{"compound": "ScTe₂Ti", "space_group": "P3̄m1", "method": "PBEsol", "formation enthalpy [eV/atom]": -0.92}
{"compound": "K₃PbSb₃", "space_group": "Cm", "method": "r2SCAN+rVV10", "formation enthalpy [eV/atom]": -0.48}
{"compound": "L12 ZrAl3", "space_group": "Pm-3m", "method": "the RPA on formation and cohesion (on PBEsol's orbitals)", "remark": "from hcp Zr", "formation energy from exact exchange plus RPA correlation (EXX+RPA) [eV/atom]": -0.49, "expt.": "ZrAl3 (I4/mmm): formation enthalpy = -206 kJ/mol (at 298 K, by solution calorimetry)"}
{"compound": "Bi₂Br₉Cs₃", "space_group": "R32", "method": "r2SCAN+rVV10", "formation enthalpy [eV/atom]": -1.35}
{"compound": "wurtzite AlAs", "method": "r2SCAN+rVV10", "magnetization M [μB per atom]": 0.00}
{"compound": "BN", "space_group": "Imm2", "method": "HSE06", "computed direct gap Eg^dir [eV]": 2.87, "expt.": "BN (hexagonal (layered), P63/mmc): smallest direct gap = 6.42 eV (film, 300 K, photocurrent excitation spectroscopy)"}
{"compound": "Ca₆Cu₅Si₇", "space_group": "P6̄2m", "method": "r2SCAN", "theoretical density [g/cm3]": 3.46, "signed distance to the hull of all other phases (positive above) [meV atom⁻¹]": -2, "cohesive energy of the solid [eV/atom]": 4.07, "N(EF) [per eV per atom]": 0.26}
{"compound": "Cs₂F₆NaV", "space_group": "R3̄m", "method": "r2SCAN+U", "bulk elastic modulus [GPa]": 39}
{"compound": "CrVSCl3", "space_group": "C2/c", "method": "a study of an altermagnet's splitting in HSE06 (with r2SCAN+U+rVV10's k-mesh correction)", "average altermagnetic splitting ⟨ΔE⟩ from HSE06 [eV]": 0.093}
{"compound": "CrO₂", "space_group": "C2/m", "method": "r2SCANh", "magnetization M [μB per atom]": 0.67, "expt.": "CrO2 (P42/mnm): saturation moment per atom = 0.677 μB (extrapolated to 0 K)"}
{"compound": "Be₁₂NaNi", "space_group": "Fm3̄c", "method": "r2SCAN+rVV10", "theoretical density [g/cm3]": 2.27, "signed distance to the hull of all other phases (positive above) [meV atom⁻¹]": 167, "cohesive energy of the solid [eV/atom]": 3.70, "N(EF) [per eV per atom]": 0.39}
{"compound": "CoIn₇Ni₁₄", "space_group": "Amm2", "method": "PBEsol", "theoretical density [g/cm3]": 9.33, "N(EF) [per eV per atom]": 0.79}